Computed values

1. monoclinic Li₃ClF₆ (Cm): HSE06 cell volume per atom 11.4 Å3/atom
2. monoclinic Bi₂HfWO₈ (C2): r2SCAN, of the electrons alone, at long wavelengths n 1.880, birefringence magnitude 0.147
3. hexagonal ScCuAl (P6̄2m): PBEsol isochoric thermal pressure coefficient γV at 300 K calculated with PBEsol 3.46 MPa/K
4. monoclinic Tl₂YSbS₄ (P2/c): r2SCAN highest hole effective mass in any crystal direction 0.54 m_e, hole density-of-states effective mass 0.42 m_e, energy separation between the highest and second-highest valence bands at the VBM k-point 0.63 eV, minimum splitting between the top two valence bands near the VBM 0.49 eV, m*_max (electrons and holes, all directions) 0.69 m_e
5. rhombohedral Pb₂ZnTeO₆ (R3̄): HSE06 calculated smallest direct band-gap energy Eg,dir 3.50 eV, calculated Eg^SOC 2.80 eV
6. rhombohedral SbBO₃ (R3c): HSE06 calculated smallest direct band-gap energy Eg,dir 4.66 eV, calculated Eg^SOC 4.64 eV
7. monoclinic NaSbTe₂ (Cc): r2SCAN+rVV10 cell volume per atom 32.5 Å3/atom
8. trigonal calcium metatantalate (CaTa₂O₆) (P3̄1m): HSE06 total (electronic + ionic) dielectric constant 18.8 [lab value: CaTa2O6 (phase not stated): static permittivity = 21.2 (ceramic, sintered at 1600 C)]
9. triclinic La₂Ni₂I (P1̄): r2SCAN net spin moment 0.00 μ_B/atom
10. monoclinic RuAsP (P2/m): r2SCAN+rVV10 total (electronic + ionic) dielectric constant 30.5
11. monoclinic dilithium peroxide (Li₂O₂) (C2/m): r2SCAN crystallographic density Dx 2.17 g/cm^3, cohesive energy (E_coh) 3.71 eV/atom [lab value: Li2O2 (hexagonal, P63/mmc): density = 2.31 g/cm³ (298 K)]
12. tetragonal Dy₂Hg₂Sn (P4/mbm): a learned potential, quasi-harmonic to first order, on a structure that the potential relaxed and DFT didn't direction-averaged linear CTE at 300 K (MLIP) 16.2 ppm/K, MLIP-predicted mode-averaged Gruneisen parameter at T = 300 K 2.18, constant-volume temperature derivative of pressure at 300 K from a machine-learned force field 3.58 MPa/K, a-axis CTE at 300 K (MLIP) 23.8 ppm/K, linear thermal expansivity parallel to b at T = 300 K (machine-learned force field) 23.8 ppm/K, MLIP-predicted c-axis CTE at 300 K 0.9 ppm/K
13. 2H-molybdenum sulfoselenide (P6₃mc): HSE06 calculated VBM–CBM gap 1.52 eV [lab value: MoSeS (P3m1): optical gap = 1.68 eV (film, 1 layer, photoluminescence)]
14. rhombohedral LiBi₂InTe₄ (R3̄m): r2SCAN+rVV10 crystallographic density Dx 6.98 g/cm^3, E_hull (compound itself excluded from the hull) 48 meV/atom, cohesive energy (E_coh) 2.86 eV/atom
15. tetragonal LuSbO₄ (I4₁/a): DD-r2SCANH with spin-orbit coupling calculated VBM–CBM gap 5.24 eV
16. monoclinic sodium orthotantalate (Na₃TaO₄) (C2/m), gap: HSE06, wavelength: 589, thickness: 500: r2SCAN with independent particles and HSE06's gap, at 589 nm real part of the refractive index at 589 nm (provided the direct gap exceeds the photon energy) 1.71, birefringence at 589 nm (if below the direct band gap) 0.016
17. Ba2PdZn (Amm2): PBE E_form -0.42 eV/atom
18. rhombohedral Ra₂PdZrO₆ (R3m): HSE06 calculated VBM–CBM gap 3.45 eV
19. Si2O3 (R-3c): HSE06 net spin moment 0.00 μ_B/atom
20. monoclinic HgZnAsO₄ (C2/m): HSE06 calculated VBM–CBM gap 3.84 eV
21. rhombohedral Rh₂Ge₃Te₃ (R3̄): r2SCAN net spin moment 0.00 μ_B/atom
22. tetragonal ThSnAs (P4/nmm): r2SCAN E_form -1.00 eV/atom
23. cubic Mg₂PtZn (Fm3̄m): r2SCAN+rVV10 cell volume per atom 15.9 Å3/atom
24. tetragonal RbLiO (P4/nmm): HSE06 calculated VBM–CBM gap 3.08 eV